{"formula": "Nb1 O4 V1", "sg": "I4_1md, #109", "xc": "PET-OMat-S (machine-learned potential)", "G_VRH [GPa]": 76.87, "Young's modulus (Voigt–Reuss–Hill average) [GPa]": 203.7, "second-order elastic constant C11 [GPa]": 405.2, "second-order elastic constant C12 [GPa]": 28.50, "second-order elastic constant C13 [GPa]": 133.8, "second-order elastic constant C33 [GPa]": 346.1}
{"formula": "In2GaYN4", "sg": "Pm", "case": "at 1.5 GPa", "xc": "DFT-LDA", "reciprocal of the direction-averaged inverse hole effective mass [m0]": 1.911}
{"formula": "Al1 N3 Sc1 Y1", "sg": "Imm2, #44", "case": "12 GPa", "xc": "DFT (PBEsol)", "reciprocal of the direction-averaged inverse hole effective mass [m0]": 0.423}
{"formula": "hexagonal diamond Sn", "sg": "P63/mmc", "case": "-3% biaxial strain in the (11-20) plane, other dimensions held", "xc": "PET-OMat-S (machine-learned potential)", "strain-induced change in total energy [meV/atom]": 19.68, "average in-plane stress (tensile positive) [GPa]": -2.931}
{"formula": "Pt1 S2 Se2 V1", "sg": "C2/m, #12", "case": "+3% strain applied along the [001] axis", "xc": "PBE+D3(BJ)", "a-axis length [Å]": 11.89, "cell length b [Å]": 3.443, "c-axis lattice parameter [Å]": 6.310, "calculated density [g/cm³]": 6.847, "mean nearest-neighbour distance [Å]": 2.426, "distance from platinum to the closest atom in its first coordination shell [Å]": 2.391}
{"formula": "Hg3 Mg1 S6 Zn2", "sg": "P3m1, #156", "xc": "PET-MAD-S 1.6 (machine-learned potential)", "minimum optical phonon frequency ω_min at the Γ point (imaginary modes negative) [cm-1]": 19.15}
{"formula": "Br1 In1", "sg": "Cmcm, #63", "xc": "GLLB-SC", "m_e* [m0]": 0.26}
{"formula": "In1 Li1 O1", "sg": "P4/mmm, #123", "xc": "DFT (PBEsol)", "minimum optical phonon frequency ω_min at the Γ point (imaginary modes negative) [cm-1]": 82.23}
{"formula": "Mo2 Se7 Te1 W2", "sg": "Pm, #6", "xc": "rev-vdW-DF2", "reciprocal of the direction-averaged inverse hole effective mass [m0]": 1.005}
{"formula": "Ge2Al2Te5", "sg": "P-3m1", "case": "+2.4% biaxial strain in the (0001) plane, other dimensions held", "xc": "rev-vdW-DF2", "remark": "doubtful", "mean density of states in a window of roughly ±0.2 eV centred on E_F [states/eV per atom]": 0.097}
{"formula": "Ir1 O8 Ru1 Ti2", "sg": "Cmm2, #35", "xc": "DFT-LDA", "mean density of states in a window of roughly ±0.4 eV centred on E_F [states/eV per atom]": 0.464, "maximum site-projected spin moment [μ_B]": 0.003}
{"formula": "ScAlN2", "sg": "R3m", "case": "+1.5% biaxial strain in the (10-10) plane", "xc": "DFT (PBEsol)", "a-axis length [Å]": 3.231, "c-axis lattice parameter [Å]": 16.43, "calculated density [g/cm³]": 3.309, "mean nearest-neighbour distance [Å]": 1.958, "distance from nitrogen to the closest atom in its first coordination shell [Å]": 1.914, "first-shell N bond distance (max.) [Å]": 2.148}
{"formula": "I4 Li1 Na3", "sg": "P-43m, #215", "xc": "PW91", "remark": "without LO-TO splitting", "maximum zone-center phonon frequency (no LO-TO splitting) [cm-1]": 248}
{"formula": "Al1 Ni3", "sg": "Fm-3m, #225", "case": "at the lattice parameters of Ni3Sn", "xc": "DFT (PBE)", "mean nearest-neighbour distance [Å]": 2.571, "mean distance d_avg of the 8 nearest atoms from the Al site [Å]": 2.571}
{"formula": "alpha-Na2CO3", "case": "+3% (0001) biaxial strain", "xc": "DFT (PBE)", "average volume per atom [Å3/atom]": 13.1, "observed": "unstrained Na2CO3 (C2/m): volume = 11.52 Å³/atom (diffraction)"}
{"formula": "Mo3 W4", "sg": "Fmm2, #42", "xc": "rSCAN", "average volume per atom [Å3/atom]": 15.8}